| crystal | symmetry | system | functional | remark | result | lab value |
|---|---|---|---|---|---|---|
| Cd5SSe3Te | R3m | - | DFT-PBEsol | - | enthalpy of formation -0.43 eV per atom | - |
| BaPbCl<sub>4</sub> | P4/mmm | - | SCAN | - | calculated direct gap E<sub>g</sub>,dir 3.913 eV | - |
| BaZnSi | P6<sub>3</sub>/mmc | +2.4% biaxial strain in the (10-10) plane | MACE-MPA-0 (machine-learned potential) | - | volume per atom 28.4 Å³ per atom | unstrained BaZnSi (P63/mmc): volume 26.90 Å³/atom (diffraction) |
| Nb4Ag | I4/m | on the lattice of Mo4Ag | SevenNet-l3i5 (machine-learned potential) | - | G<sub>VRH</sub> 41.94 GPa; modulus of elasticity (Hill average) 118.0 GPa; single-crystal elastic constant C11 255.8 GPa; single-crystal elastic constant C12 170.6 GPa; single-crystal elastic constant C13 193.7 GPa; single-crystal elastic constant C33 275.7 GPa | - |
| C<sub>10</sub>H<sub>4</sub>Cl<sub>2</sub>N<sub>4</sub>S<sub>4</sub> | P2<sub>1</sub>/c | - | HSE06+D3 | - | cell parameter a 3.997 Å; b-axis lattice constant 23.99 Å; lattice parameter c 8.320 Å; theoretical density 1.781 g/cm3; mean nearest-neighbour distance 1.325 Å; conventional-cell β 117.5 ° | - |
| ScIrTiSi<sub>2</sub> | C2/m | - | MS-B86bl | - | DOS near E<sub>F</sub> (about ±0.2 eV) 0.435 states/eV per atom | - |
| CdPb2SnS4 | C2/m | - | DFT (LDA) | - | harmonic average of the effective mass of holes over crystal directions 0.244 m0 | - |
| FeRh<sub>2</sub>Ge | I4/mmm | spins parallel | DFT-PBEsol | - | cell parameter a 3.953 Å; lattice parameter c 6.745 Å; theoretical density 10.53 g/cm3; mean nearest-neighbour distance 2.598 Å | - |
| Ga<sub>2</sub>AlN<sub>3</sub> | P3m1 | +2% biaxial strain in the (0001) plane | PBE0 | - | calculated bandgap 4.32 eV | Ga2AlN3 (alloy, P63mc): band gap 4.09 eV (film, photoluminescence peak) |
| Mg<sub>4</sub>IrNiIn<sub>2</sub> | P-6m2 | - | PBEsol+DMFT | - | calculated bandgap 0.00 eV | - |
| RbMgAgTe<sub>2</sub> | I-4m2 | - | PET-MAD-S 1.6 (machine-learned potential) | - | lowest optical phonon frequency at Γ (imaginary shown as negative) 49.97 cm-1 | - |
| V2Mn4GeSi | P4/mmm | P4/mmm order with 100% unlike pairs | DFT-r2SCAN | doubtful | magnetization M 0.25 μB/atom | - |
| BiTiO<sub>3</sub> | P6<sub>3</sub>/mmc | - | PBEsol+DMFT | - | largest local d moment surviving at long times in the paramagnet 0.461 μB; largest instantaneous d-shell magnetic moment 1.328 μB; quasiparticle mass enhancement 1.745 | - |
| URuAl5 | P4/mmm | - | PBEsol+SOC | not the ground state | magnetization M 0.17 μB/atom | - |
| Sc<sub>3</sub>Au<sub>2</sub>Ga | P4/mmm | - | DFT-HSE06 | - | DOS near E<sub>F</sub> (about ±0.2 eV) 0.385 states/eV per atom | - |
| PtPdZnGa | P4mm | - | PET-OMAD-S (machine-learned potential) | - | volume per atom 14.1 Å³ per atom | - |
| In<sub>2</sub>GaBNP<sub>3</sub> | P1 | +1% biaxial strain in the (010) plane | DFT-HSE06 | - | cell parameter a 5.326 Å; b-axis lattice constant 5.261 Å; lattice parameter c 6.184 Å; theoretical density 4.903 g/cm3; mean nearest-neighbour distance 1.969 Å; d<sub>min</sub>(In–first shell) 2.224 Å | - |
| KClF<sub>6</sub> | R-3m | - | SCAN | - | calculated direct gap E<sub>g</sub>,dir 3.643 eV | - |
| CoNi12Ag3 | P4/mmm | - | DFT-r2SCAN | - | DOS near E<sub>F</sub> (about ±0.4 eV) 1.089 states/eV per atom; spin polarization ratio near the Fermi energy -71.05 %; G<sub>VRH</sub> 78.84 GPa; modulus of elasticity (Hill average) 207.2 GPa; single-crystal elastic constant C11 249.3 GPa; single-crystal elastic constant C12 150.5 GPa | - |
| Pb<sub>3</sub>Zn<sub>3</sub>SeTe<sub>5</sub> | Cm | - | DFT-PBEsol | - | volume per atom 30.8 Å³ per atom | - |
| Cr<sub>2</sub>PdTe<sub>6</sub> | P-31m | - | HSE12s | - | largest atomic spin magnetic moment 3.310 μB | - |
| Pd<sub>2</sub>Co<sub>3</sub>Pt<sub>2</sub>Ni | I-4m2 | - | DFT-HSE06 | - | magnetization M 1.16 μB/atom | - |
| BaSrCrSnO<sub>6</sub> | F-43m | +3% biaxial strain in the (001) plane | DFT-r2SCAN | - | calculated bandgap 0.00 eV | - |
| TiCu2Pt | P4/mmm | - | r²SCAN-L | - | magnetization M 0.22 μB/atom | - |